DFT results

GaInCu2O4 in P-3m1, No. 164 by GW (G0W0 from PBEsol) -> calculated minimum direct band gap 2.269 eV
cubic caesium lead bromide in Pm-3m, No. 221, uniaxial [110] strain of +1% by HSE06@PBE -> calculated minimum direct band gap 1.968 eV
Ga3In5Te3Se5 in Cm, No. 8, -3% uniaxial deformation along [010], cell otherwise fixed by LDA -> calculated minimum direct band gap 0.310 eV
Al5P3As2 in I-4m2, on the lattice of Ga5P3As2 by HSE06 -> calculated minimum direct band gap 2.350 eV
4H-stannic selenide by GW (G0W0 from LDA) -> calculated minimum direct band gap 0.844 eV [measured: SnSe2 (CdI2 type, P-3m1): smallest direct gap 1.97 eV (single crystal, 77 K, allowed direct transitions, optical absorption edge)]
lithium hydride (LiH) in Fm-3m, No. 225 by optB88-vdW -> calculated minimum direct band gap 3.350 eV
Ge7Si5 in P3m1 by HSE06 -> calculated minimum direct band gap 0.961 eV
K2NiF4-type ZrSr2O4, uniaxial [110] strain of -0.5% by r2SCAN -> calculated minimum direct band gap 3.901 eV
monoclinic TaBiBa2O6, under biaxial strain of -1.5% in the (100) plane by PBEsol -> calculated minimum direct band gap 2.294 eV [measured: TaBiBa2O6 (R-3): band gap 3.2 eV (film, 40 nm, optical absorption)]
SnSi3O8 in Immm, No. 71, under biaxial strain of -3% in the (010) plane by HSE06 -> calculated minimum direct band gap 6.293 eV
Pb2Se2VO8Cl in P21, No. 4, applied [010]–[100] shear of +0.75% by PBEsol -> calculated minimum direct band gap 1.433 eV
Sn3GeSi2N8 in Pm, No. 6 by HSE06@PBE -> calculated minimum direct band gap 2.511 eV
Al3YN4 in Pm-3m, No. 221, constrained to the YSc3N4 lattice by HSE06 -> calculated minimum direct band gap 1.402 eV
Hf2SrBaO6 in P4/mmm, No. 123, uniaxial [110] strain of +2% by HSE06@PBE -> calculated minimum direct band gap 5.559 eV
AlGaN2 in P3m1, No. 156 by PBEsol -> calculated minimum direct band gap 2.843 eV
ZnTlGaO4 in R3m, on the lattice of ZnTlAlO4 by PBE -> calculated minimum direct band gap 0.468 eV
Zn4CdSSe4 in Imm2, No. 44, applied [001]–[100] shear of +2.4% by PBE -> calculated minimum direct band gap 1.180 eV
Ca3PCl3 in Pm-3m, +1.2% shear strain between [110] and [001] by LDA -> calculated minimum direct band gap 1.513 eV
TaGaBa2O6 in P4/mmm, No. 123 by r2SCAN -> calculated minimum direct band gap 2.172 eV
GaInSe2, 2D sheet by PBE0@PBE -> calculated minimum direct band gap 3.012 eV
GeSi3O8 in C2, No. 5 by LDA -> calculated minimum direct band gap 4.501 eV
WSTe in R3m, No. 160 by PBEsol -> calculated minimum direct band gap 1.383 eV
AlGaSc2O6 in Cm, No. 8, uniaxial [100] strain of +1.5% by B3LYP -> calculated minimum direct band gap 4.936 eV
3C-carborundum by GLLB-SC -> calculated minimum direct band gap 5.593 eV [measured: smallest direct gap 6.0 eV (cubic, 300 K)]
barium fluorohydride (BaHF) in F-43m, No. 216 by HSE06 -> calculated minimum direct band gap 5.030 eV
LaBi2CuSe5 in P3m1, No. 156 by HSEsol -> calculated minimum direct band gap 0.594 eV
lithium orthotellurate (Li6TeO6) in R-3, No. 148, under biaxial strain of +3.6% in the (0001) plane by LDA -> calculated minimum direct band gap 3.070 eV
SnAl2BaO6 in R32, No. 155, at a pressure of 7.5 GPa by WC -> calculated minimum direct band gap 0.291 eV
Li2TaNbO6 in R3 by PBEsol -> calculated minimum direct band gap 3.594 eV
CdK4P2 in R-3m, No. 166 by HSE06@PBE -> calculated minimum direct band gap 1.493 eV
MoWS4 in P-6m2, No. 187, under biaxial strain of +1% in the (0001) plane by PBE+D3(BJ) -> calculated minimum direct band gap 1.418 eV [measured: unstrained MoWS4 (alloy, P63/mmc): smallest direct gap 1.85 eV (photoluminescence)]
Hf3Zr3N8 in Imm2, No. 44 by HSE03 -> calculated minimum direct band gap 1.722 eV